First-principles data

Experimentally, unstrained CsIn3 (I-4m2) has a volume of 34.77 Å³/atom (diffraction). With HSE06, we obtain for CsIn3 (I-4m2) (uniaxial strain ε = -1.5% along [001]) a volume per atom of 35.8 A^3/atom.
With PET-OMat-S (machine-learned potential), we obtain for Nb4Al3 (I4/mmm) a volume per atom of 17.7 A^3/atom.
Experimentally, unstrained Si (Ia-3) has a volume of 18.26 Å³/atom (diffraction). With PBEsol, we obtain for silicon-III (uniaxial strain ε = +1.5% along [110]) a volume per atom of 18.2 A^3/atom.
Calculations on AgTeS2 (Pmn2_1) (at 4 GPa) with HSE06 yield a volume per atom of 22.2 A^3/atom.
With PET-MAD-S 1.6 (machine-learned potential), we obtain for NbPtGe (Pnma) a volume per atom of 16.0 A^3/atom.
Calculations on CaWMnP2 (I-4m2) (uniaxial strain ε = +2% along [100]) with PBEsol yield a volume per atom of 16.2 A^3/atom.
With rev-vdW-DF2, we obtain for BaBi2O4 (R-3m) a volume per atom of 20.6 A^3/atom.
Calculations on CoPtSe4 (P2/c) with rVV10 yield a volume per atom of 20.2 A^3/atom.
With PBEsol, we obtain for Au5Zn3 (P4/mmm) (at 5 GPa) a volume per atom of 15.4 A^3/atom.
In the lab, Cs2MnBr4 (Pnma) shows a volume of 38.27 Å³/atom (diffraction). With MACE-MPA-0 (machine-learned potential), we obtain for cesium tetrabromomanganate(II) (I4/mmm) (remark: not the ground state) a volume per atom of 39.6 A^3/atom.
With PBEsol, we obtain for SiGe4 (R-3m) (at 4.5 GPa) a volume per atom of 21.0 A^3/atom.
With r2SCAN+D3(BJ), we obtain for H2MgF4 (C2/m) a volume per atom of 8.8 A^3/atom.
Calculations on SnCd4Se4Te (R3m) (biaxially strained by +1.6% in the (0001) plane) with r²SCAN yield a volume per atom of 25.2 A^3/atom.
With PBEsol, we obtain for CaN6 (Fddd) (biaxially strained by -3.6% in the (100) plane) a volume per atom of 12.4 A^3/atom.
Calculations on Pd4Ag2Au3 (Immm) with PET-MAD-S 1.6 (machine-learned potential) yield a volume per atom of 16.4 A^3/atom.
With r²SCAN, we obtain for RhAuCu4 (Pmmm) (-3% biaxial strain in the (001) plane) a volume per atom of 12.8 A^3/atom.
Calculations on PbH3Br (Cmc21) (at 5 GPa) with rVV10 yield a volume per atom of 15.6 A^3/atom.
With r²SCAN, we obtain for Si2CN4 (Aea2) a volume per atom of 13.2 A^3/atom.
Measurements on Ca3SiO (Pnma) find a volume of 20.98 Å³/atom (diffraction). Calculations on Ca3SiO (Imma) with MS-B86bl yield a volume per atom of 21.7 A^3/atom.
Calculations on La3CuSnSe7 (P6_3) with r²SCAN yield a volume per atom of 26.6 A^3/atom.
Calculations on Ru2Si (P6_3/mmc) with r²SCAN yield a volume per atom of 13.2 A^3/atom.
In experiments on TaS2 (Fmm2), the volume is 35.06 Å³/atom (diffraction). With LDA, we obtain for TaS2 (P42/mnm) a volume per atom of 19.1 A^3/atom.
Calculations on Li5HF4 (R-3m) with LDA yield a volume per atom of 7.6 A^3/atom.
Calculations on Fe2Co2Ga (R-3m) with LDA yield a volume per atom of 10.8 A^3/atom.
As measured, BiFeO3 (R3c) has a volume of 12.47 Å³/atom (295 K, diffraction). Calculations on bismuth ferrite (R3c) with PBEsol (remark: not the ground state) yield a volume per atom of 11.5 A^3/atom.
Experiment gives PbSe (Fm-3m) at ambient pressure a volume of 28.45 Å³/atom (120 K, diffraction). With GFN1-xTB (tight binding), we obtain for CsCl-type lead selenide (at 6 GPa) a volume per atom of 21.7 A^3/atom.
When unstrained Bi (R-3m) is measured, the volume is 34.99 Å³/atom (4 K, diffraction). With HSE06, we obtain for bismuth-IV (Cmce) (uniaxial strain ε = -3% along [010]) a volume per atom of 31.2 A^3/atom.
With HSE06, we obtain for Nb5Ni2 (I4/mmm) a volume per atom of 15.8 A^3/atom.
With HSE06, we obtain for Ni5Co2Sn (I4/mmm) (remark: doubtful) a volume per atom of 12.0 A^3/atom.
With PBEsol, we obtain for Tl2SnH5F (I4mm) a volume per atom of 15.3 A^3/atom.
In experiments on RhSn (P213), the volume is 16.90 Å³/atom (diffraction). With PBEsol, we obtain for RhSn (Pnma) a volume per atom of 18.3 A^3/atom.
With r²SCAN, we obtain for MnRu5Ga4 (P4/mmm) a volume per atom of 13.4 A^3/atom.